r2SCAN meta-GGA predicts that YRhO$_{3}$ (#62) has an E$_{form}$ of -2.4 eV per atom.

r²SCAN+rVV10 predicts that Rb$_{10}$K$_{9}$In(N$_{3}$)$_{20}$ (#1) has an E$_{form}$ of -0.2 eV per atom.

r2SCAN meta-GGA gives NiIn (#63) an E$_{form}$ of -0.1 eV per atom. As measured, NiIn (P6/mmm) has a formation enthalpy of -47.35 kJ/mol (298.15 K, experimental value quoted from Schmid).

r²SCAN+rVV10 gives GdCd7Zn8SbTe7Se8 (R3m) an E$_{form}$ of -0.7 eV per atom.

r2SCAN meta-GGA gives wurtzite-derived Zn$_{2}$PN$_{3}$ an E$_{form}$ of -0.5 eV per atom.

HSE06+D3 gives Cd$_{3}$(SO$_{4}$)F$_{4}$ (#147) an E$_{form}$ of -1.9 eV per atom.

HSE06+D3 gives ilmenite-type TiSnO$_{3}$ (#148) an E$_{form}$ of -2.4 eV per atom.

r2SCAN meta-GGA predicts that LaScZr2S6 (C2/m) has an E$_{form}$ of -2.1 eV per atom.